First-principles data

With HSE06 hybrid DFT, we obtain for CsAsBr4 (P2_1/c) a calculated min. direct gap of 3.59 eV and a calculated band gap including spin-orbit coupling of 3.50 eV.
Calculations on TiCs2Ge3O9 (P6_3/m) with r2SCAN meta-GGA yield a cell volume per atom of 15.7 Å³/atom. In experiments on it, the volume is 15.46 Å³/atom (diffraction).
With r2SCAN meta-GGA, we obtain for NbTi (Cmmm) a net magnetization of 0.57 μB per atom.
Calculations on Sc3InS6 (C2/c) with r2SCAN meta-GGA yield a density ρ of 3.35 g cm⁻³, a ΔE vs. competing phases of 44 meV per atom and a crystal binding energy relative to isolated atoms of 5.00 eV/atom.
Calculations on MgInPSe (R3m) with r2SCAN+rVV10 yield an incompressibility of 60 GPa.
Calculations on BeCo3Sc2 (R-3m) with r2SCAN meta-GGA yield a cell volume per atom of 13.4 Å³/atom.
Calculations on the (011) surface of Pt3Si (Pnma) with r2SCAN meta-GGA (remark: on (011), O next to Si, H to Pt) yield a r2SCAN H2O* dissociation barrier of 0.43 eV, a DFT-r2SCAN transition-state energy for bond cleavage in H2O of -0.044 eV and a r²SCAN co-adsorption energy of adjacent H2O fragments of -1.04 eV.
With r2SCAN meta-GGA, we obtain for the Nb2Ba3O7(001) surface (I4/mmm) (remark: on (001), next to Ba and O) a r2SCAN E_act for surface dissociation of H2 (gas-phase initial state) of 0.228 eV, a r²SCAN co-adsorption energy of adjacent H2 fragments of 0.22 eV and a DFT-r2SCAN transition-state energy for bond cleavage in H2 of 0.23 eV.
With RPBE, we obtain for the InMoTi2(001) surface (P4/mmm) a ΔE_CO* (RPBE) of -2.786 eV.
Calculations on the (310) surface of Sc3CdN (Pm-3m) with r2SCAN meta-GGA yield a surface energy per unit area of 1.79 J/m².
Calculations on Sn18MoHf36P17 (P-3m1) with r2SCAN meta-GGA yield a modulus of elasticity in shear of 29 GPa and an E-modulus of 80 GPa.
Calculations on In2Mg4N (I4_1/amd) with r2SCAN meta-GGA yield a density ρ of 4.48 g cm⁻³, a ΔE vs. competing phases of 16 meV per atom, a crystal binding energy relative to isolated atoms of 2.75 eV/atom and a DOS at the Fermi level of 0.13 per eV per atom.
Calculations on AlZnAg (P3m1) with r2SCAN meta-GGA yield an E_f of 0.00 eV/atom.
Calculations on the TiGdNaO4(100) surface (Pbcm) with r2SCAN+U yield a H adsorption energy at an anion site of 0.92 eV.
With r2SCAN meta-GGA, we obtain for AgVN2 (I-42d) a density ρ of 6.03 g cm⁻³, a ΔE vs. competing phases of 297 meV per atom and a crystal binding energy relative to isolated atoms of 4.66 eV/atom.
Calculations on BiYGeO5 (Pbca) with HSE06 hybrid DFT yield a calculated min. direct gap of 4.91 eV and a calculated band gap including spin-orbit coupling of 4.52 eV.
Calculations on GeCl (R-3m) with r2SCAN meta-GGA yield an E_f of -0.65 eV/atom.
Calculations on Mg5Pt3 (C2/m) with r2SCAN, for its lowest face yield a specific surface energy of 1.04 J/m² and a workfunction ϕ of 3.85 eV.
Calculations on the orthorhombic SnS(100) surface (Pnma) with r2SCAN+rVV10 yield an E_vac − E_VBM (semilocal DFT) of 4.57 eV and a depth of the conduction band minimum below the vacuum level in semilocal DFT of 3.60 eV. As measured, the (100) surface of SnS (Pnma) has an ionisation energy of 4.71 eV (single crystal, (100) face, XPS valence band edge and secondary electron cutoff) and an electron affinity of 3.78 eV (orthorhombic (GeS-type, Pnma), (100) face, photoemission plus optical absorption).
With r2SCAN meta-GGA, we obtain for In2Ge2O7 (Fd-3m) a modulus of elasticity in shear of 98 GPa and an E-modulus of 257 GPa.
Calculations on the Ni3Si4(10-14) surface (R-3m) with BEEF-vdW, on RPBE's structures yield a BEEF-vdW hydrogen adsorption energy E_ads of -0.43 eV, a BEEF-vdW sulfur adsorption energy E_ads of -1.44 eV and a BEEF-vdW adsorption energy of H relative to that of S of 1.01 eV.
With r2SCAN+rVV10, we obtain for WC-type HfS (P-6m2) a modulus of elasticity in shear of 104 GPa and an E-modulus of 257 GPa.
Calculations on the (012) surface of SnSiSe2 (Pmc21) with r2SCAN+rVV10 yield a surface energy per unit area of 0.41 J/m².
Calculations on the CdPrRbTe3(010) surface (Cmcm) (atoms: as cut) with HSE06, as a correction to r2SCAN+rVV10 (remark: 4f levels left out) yield a HSE06 depth of the valence band maximum below the vacuum level of 3.15 eV and an EA (HSE06) of 1.05 eV.